{"compound": "monoclinic ordered Ta₀.₅Nb₀.₅SSe", "space_group": "Cm", "system": "2D slab, 1 layer", "method": "PBE+D3(BJ)", "formation energy per atom [eV atom⁻¹]": -0.88}
{"compound": "tetragonal Co2 Hf1 Si2", "space_group": "I4/mmm", "method": "PBE", "unit-cell edge length a [Å]": 3.727, "lattice parameter c [Å]": 9.607, "density ρ [g/cm^3]": 8.772, "mean NN distance [Å]": 2.366, "minimum distance between any two atoms [Å]": 2.237}
{"compound": "rocksalt lead selenide", "system": "Bi substituting for Pb, 1 in 16", "method": "LDA", "remark": "doubtful: it includes the strain energy of another functional's geometry", "energy of substitution [eV]": 0.81}
{"compound": "monoclinic Ge1 Hf1 O8 Ti1 Zr1", "space_group": "C2", "system": "neutral Cu interstitial, 24-atom cell", "method": "PBEsol", "remark": "doubtful: it relaxed to a cell whose proportions differ from the given one's by over 8%", "net spin magnetic moment per cell [μB]": 1.002, "maximum local spin moment [μB]": 0.540}
{"compound": "cubic Cs1 H6 K1 Mn1", "space_group": "F-43m", "system": "Cr substituting for Mn, 1 in 4", "method": "r²SCAN", "net spin magnetic moment per cell [μB]": 11, "maximum local spin moment [μB]": 3.149}
{"compound": "Br1 Cd1 Cl5 Ti1", "system": "2D slab", "method": "AM05", "ionisation energy [eV]": 7.43}
{"compound": "rutile vanadium dioxide", "space_group": "P4₂/mnm", "system": "Cr substituting for vanadium, 1 in 8", "method": "LDA", "unit-cell edge length a [Å]": 4.521, "lattice parameter c [Å]": 2.728, "mean dopant–neighbour distance over the 6 closest atoms [Å]": 1.890, "relative change in volume per atom [%]": -0.359}
{"compound": "orthorhombic ordered MoAs₀.₅P₀.₅", "space_group": "Pmn2₁", "system": "(100) slab, 8.3 Å film", "method": "MACE-MPA-0 (machine-learned potential)", "surface formation energy [J/m²]": 1.80}
{"compound": "trigonal As1 Ga6 P5", "space_group": "P3m1", "system": "Si substituting for P (site 1 of 5), 6.67% Si", "method": "LDA", "theoretical width of the largest electronic gap close to E_F [eV]": 0.993, "theoretical ε(lowest unoccupied) − ε(highest occupied) [eV]": 0.000}
{"compound": "In2SbBi", "space_group": "P4mm", "system": "neutral In-on-Sb antisite, 32-atom cell, from the pure elements", "method": "PBE+D3(BJ)", "defect formation energy [eV]": 0.39}
{"compound": "hexagonal ordered Ge₀.₅Si₀.₅C", "space_group": "P-6m2", "system": "Bi substituting for Ge, 1 in 9", "method": "HSE06", "theoretical width of the largest electronic gap close to E_F [eV]": 1.004, "theoretical ε(lowest unoccupied) − ε(highest occupied) [eV]": 0.479, "net spin magnetic moment per cell [μB]": 0.988, "maximum local spin moment [μB]": 0.121}
{"compound": "monoclinic ordered InSb₀.₅As₀.₅", "space_group": "Cm", "system": "(010) slab, 20.1 Å film", "method": "PBEsol", "surface formation energy [J/m²]": 0.49}
{"compound": "Sc4SeTe5", "space_group": "Cm", "method": "rVV10", "mean interlayer d-spacing [Å]": 10.10}
{"compound": "rhombohedral Cl6 Sc1 Y1", "space_group": "R3", "system": "2D slab, 1 layer", "method": "PBE+D3(BJ)", "formation energy per atom [eV atom⁻¹]": -2.31}
{"compound": "YSc2N3", "space_group": "P-3m1", "system": "C substituting for N (site 3 of 3), 16.7% C", "method": "PW91", "theoretical ε(lowest unoccupied) − ε(highest occupied) [eV]": 0.000}
{"compound": "monoclinic ordered Ga₀.₄Al₀.₆P", "space_group": "Cm", "system": "(010) slab, 7.7 Å film", "method": "LDA", "remark": "doubtful: it includes the strain energy of another functional's geometry", "surface formation energy [J/m²]": 1.03}
{"compound": "θ-Al2O3", "space_group": "C2/m", "measured": "volume 9.37 Å³/atom (diffraction)", "method": "MACE-MPA-0+D3(BJ) (machine-learned potential)", "volume per atom [A^3/atom]": 9.5}
{"compound": "trigonal Ge3 Si2 Sn1", "space_group": "P3m1", "system": "neutral Si vacancy (site 2 of 4), 48-atom cell", "method": "PBEsol", "theoretical ε(lowest unoccupied) − ε(highest occupied) [eV]": 0.000}
{"compound": "rhombohedral BiCrO₃ (bismuth chromite)", "space_group": "R32", "method": "MACE-MPA-0 (machine-learned potential)", "arithmetic mean of the Voigt and Reuss shear moduli [GPa]": 40.45, "VRH Young's modulus [GPa]": 111.0, "C11 [GPa]": 230.9, "C12 [GPa]": 142.9, "C13 [GPa]": 113.7, "C33 [GPa]": 154.8}
{"compound": "WVS2Te2", "space_group": "P3m1", "system": "Br substituting for Te (next to 3 V), 1 in 8", "method": "WC", "net spin magnetic moment per cell [μB]": 1.67, "maximum local spin moment [μB]": 0.419}
{"compound": "rhombohedral Ga1 O3 Sc1", "space_group": "R32", "method": "LDA", "remark": "doubtful: it includes the strain energy of another functional's geometry", "formation energy per atom [eV atom⁻¹]": -3.10}
{"compound": "tetragonal ordered In₀.₈Ga₀.₂P₀.₂As₀.₈", "space_group": "I-4m2", "method": "MACE-MPA-0 (machine-learned potential)", "C44 [GPa]": 34.38, "polycrystalline Poisson's ratio ν (Hill average)": 0.317, "empirically predicted hardness H_V [GPa]": 3.576, "polycrystalline longitudinal elastic wave velocity v_l [km/s]": 4.154, "transverse sound velocity v_t of the polycrystalline aggregate [km/s]": 2.151, "Debye temperature from elastic constants [K]": 236.4}
{"compound": "rock-salt TiN", "space_group": "Fm-3m", "system": "(001) surface, 10.6 Å film", "method": "PBE", "electronic DOS in a window of about ±0.2 eV centered on the Fermi energy [states/eV per atom]": 0.435}
{"compound": "TiTaGeSi3", "space_group": "C2", "system": "(100) surface, 6.3 Å film", "method": "AM05", "remark": "doubtful: it includes the strain energy of another functional's geometry", "surface formation energy [J/m²]": 2.17}
{"compound": "tetragonal Ag1 F1 S1 Sr1", "space_group": "P4/nmm", "system": "(100) slab, 6.1 Å film", "method": "rev-vdW-DF2", "ionisation energy [eV]": 3.81}
{"compound": "trigonal Al2 As3 Ga1", "space_group": "P3m1", "system": "neutral Al vacancy (site 1 of 2), under +1% of biaxial strain in the (0001) plane ({111} on the underlying cubic axes), 54-atom cell, from the pure elements", "method": "PBEsol", "remark": "doubtful", "defect formation energy [eV]": 3.94}
{"compound": "rock-salt InN", "space_group": "Fm-3m", "system": "(110) surface, 8.2 Å film", "measured": "bulk InN (phase not stated): band gap 0.7 eV (typical value)", "method": "HSE06", "theoretical E_gap [eV]": 0.00}
{"compound": "sillimanite (Al₂SiO₅)", "system": "F substituting for O (next to 1 Si), 1 in 20", "method": "SevenNet-0+D3(BJ) (machine-learned potential)", "energy of substitution [eV]": 1.94}
{"compound": "face-centered cubic tin", "system": "(110) slab, 8.4 Å film", "measured": "Sn (I41/amd): mean surface energy 0.68 J/m² (polycrystal)", "method": "CHGNet 0.3.0 (machine-learned potential)", "surface formation energy [J/m²]": 0.23}
{"compound": "orthorhombic ordered Hf₀.₇₅Zr₀.₂₅N", "space_group": "Imm2", "system": "(100) slab, 6.3 Å film", "method": "PBE", "workfunction [eV]": 3.91}
{"compound": "rhombohedral Ba1 C1 P2", "space_group": "R-3m", "system": "(10-10) slab, 6.0 Å film", "method": "PBEsol", "theoretical E_gap [eV]": 0.17}
{"compound": "TaNb3Mo2", "space_group": "P-3m1", "system": "(11-20) surface, 9.1 Å film", "method": "PBE", "remark": "doubtful: it includes the strain energy of another functional's geometry", "surface formation energy [J/m²]": 2.37}